Calculated properties

BaPtSn3 [I4mm, No. 107]; optB88-vdW; DOS within ~0.4 eV of E_F 0.350 states/eV per atom
ZnAs2 [P43212, No. 96], Hg on the Zn site, 1/16 substitution; GGA-PBEsol; theoretical maximum gap around the Fermi energy 0.786 eV; theoretical E_gap (HOMO-LUMO) 0.786 eV; vs expt.: undoped ZnAs2 (monoclinic, P21/c): band gap 1.05 eV (exciton optical spectroscopy)
NiO [R-3m, No. 166], Re on the Ni site, 1/14 substitution; GGA-PBEsol; theoretical maximum gap around the Fermi energy 0.386 eV; theoretical E_gap (HOMO-LUMO) 0.000 eV; vs expt.: undoped NiO (R-3m): band gap 4.0 eV (powder, O K-edge x-ray emission and absorption)
Ba2Zn [I4/mcm]; HSE; DOS within ~0.2 eV of E_F 0.852 states/eV per atom